First-principles data

Q: What does DFT (PBEsol) give for the Ge (001) surface (13.0 Å film, hydrogen-capped)?
A: The conduction band minimum below the vacuum level is 3.9 eV.

Q: What does DFT (PBE) give for the (110) surface of ScGaAl2N4 in P4mm (10.7 Å film)?
A: The conduction band minimum below the vacuum level is 3.1 eV.

Task: estimate the rev-vdW-DF2 result for a thin (112̄0)-oriented layer of GeTe (about 8 Å thick, with Pb for the outermost Ge).
Answer: computed direct band gap 0.598 eV

Q: What does PW91 give for the tetragonal TeSe (110) surface in P4/mmm (17.2 Å film) (remark: doubtful: it includes the strain energy of another functional's geometry)?
A: The γ_surf is 0.1 J m⁻².

Q: What does r2SCAN meta-GGA give for the rock salt LiI (110) surface (8.5 Å film)?
A: The γ_surf is 0.2 J m⁻².

Q: What does RPBE+D3+SOC give for InGaAlP3 in P3m1?
A: The CBM effective mass is 0.13 mₑ.

When Cd (phase not stated) is measured, the mean surface energy is 0.67 J/m² (573 K).
Task: estimate the DFT-LDA result for the tetragonal Cd (001) surface in I4/mmm (13.1 Å film) (remark: doubtful: it includes the strain energy of another functional's geometry).
Answer: γ_surf 1.1 J m⁻²

Task: estimate the r2SCAN+D4 result for monoclinic ordered In₀.₂₅Ga₀.₇₅Se in P2₁/m.
Answer: computed direct band gap 1.228 eV

Task: estimate the DFT (PBE) result for the trigonal Li₂FCl (112̄0) surface in P3m1 (14.2 Å film).
Answer: computed direct band gap 5.450 eV

Q: What does r2SCAN+rVV10 give for monoclinic ordered W₀.₂₅Mo₀.₇₅Te₁.₂₅Se₀.₇₅ in Pm?
A: The cell volume per atom is 24 A^3/atom.

Task: estimate the DFT (PBE) result for the (001) surface of ZnWO4 in P2/c (10.0 Å film).
Answer: conduction band minimum below the vacuum level 4.4 eV

Q: What does DFT (PBEsol) give for orthorhombic Ti₅NiBSi₂ in Amm2?
A: The cell volume per atom is 13 A^3/atom.

Task: estimate the RPBE result for a neutral O vacancy (site 2 of 3) in GeSi3O8 in Cmmm (24-atom cell).
Answer: computed width of the largest electronic gap close to EF 3.032 eV and computed gap between the highest occupied and lowest unoccupied levels 3.032 eV

Q: What does PBE+D3(BJ) give for a nanosheet of monoclinic titanium tin sulfide TiSn₂S₆ in C2/m (1 layer)?
A: The CBM effective mass is 0.77 mₑ.

When GaS (P63/mmc) is measured, a = 3.587, c = 15.504 Å (2H hexagonal (beta), X-ray diffraction).
Q: What does r2SCAN+D3(BJ) give for beta-GaS?
A: The a-axis lattice constant is 3.576 Å and the c is 15.57 Å.

Q: What does PBE+D3(BJ) give for a sheet of Ga3Te2Se in C2/m (1 layer)?
A: The nearest-neighbor distance averaged over all atoms is 2.525 Å, the thickness excluding van der Waals radii is 5.503 Å, the a-axis lattice constant is 3.996 Å and the b-axis lattice constant is 23.14 Å.

Experimentally, CdSe (hexagonal, P63mc) has an electron affinity of 4.95 eV.
Task: estimate the HSE06 hybrid DFT result for the (110) surface of zinc-blende CdSe in F-43m (8.7 Å film).
Answer: conduction band minimum below the vacuum level 4.1 eV

Q: What does PET-OMAD-S (machine-learned potential) give for a neutral Sn-on-Si antisite (site 2 of 4) in SnSi7 in P-4m2 (32-atom cell, Si-rich)?
A: The E_form is -0.1 eV.

Task: estimate the revPBE+D3 result for trigonal ordered Mg₀.₅Zn₀.₅Se in P3m1.
Answer: CBM effective mass 0.14 mₑ

Q: What does PBE+D3(BJ) give for InGaS2 in R3m?
A: The C13 is 11.88 GPa, the C33 is 41.89 GPa, the C44 is 10.71 GPa and the Hill-averaged Poisson ratio is 0.257.

Task: estimate the DFT (PBE) result for orthorhombic intermetallic TaMo₂ in Fmmm.
Answer: ΔEf -0.1 eV per atom

Q: What does HSE03 give for the tetragonal strontium zirconium tin oxide Sr₂ZrSnO₆ (100) surface in P4/mbm (5.8 Å film)?
A: The computed energy gap is 3.9 eV.

Q: What does DFT (PBEsol) give for tetragonal lanthanum yttrium copper antimonide LaYCu₂Sb₄ in P4mm?
A: The DOS near EF (about ±0.4 eV) is 0.284 states/eV per atom.

Task: estimate the DFT-LDA result for CoWP in Pnma.
Answer: DOS near EF (about ±0.4 eV) 0.640 states/eV per atom

Task: estimate the DFT (PBEsol) result for the hexagonal Gd₂O₃ (0001) surface in P3̄m1 (17.5 Å film).
Answer: ionization potential (IP) 5.9 eV

Q: What does PET-OMat-S (machine-learned potential) give for the (110) surface of zinc-blende CdS in F-43m (8.4 Å film)?
A: The γ_surf is 0.3 J m⁻².

Task: estimate the HSE06@PBE result for tetragonal LaSi₂NbO₈ in I4̄m2.
Answer: computed direct band gap 4.479 eV

Task: estimate the DFT-LDA result for the point defect N_O in cubic strontium titanium manganese oxide Sr₂TiMnO₆ in Fm3̄m (1 in 24) (remark: not the ground state; doubtful: the moment doesn't fit the electron count, so bands are partly filled on this k-mesh).
Answer: net spin magnetization integrated over the cell 10.23 μB and largest local spin magnetic moment μ_spin 2.415 μB

Task: estimate the DFT (PBE) result for the neutral point defect Mo_Ti in cubic intermetallic Ti₂MoAl in Fm3̄m (32-atom cell).
Answer: DOS near EF (about ±0.4 eV) 0.654 states/eV per atom

Q: What does DFT (PBEsol) give for the (010) surface of TiTaMo2 in Imm2 (8.9 Å film)?
A: The electron work function is 4.6 eV.

Task: estimate the HSE06 hybrid DFT result for trigonal GeSi₂ in P3m1.
Answer: computed energy gap 1.1 eV

Task: estimate the DFT (PBE) result for tetragonal ordered Sn₀.₁₂₅Ge₀.₁₂₅Si₀.₇₅ in P4̄2m.
Answer: a-axis lattice constant 5.649 Å and c 5.658 Å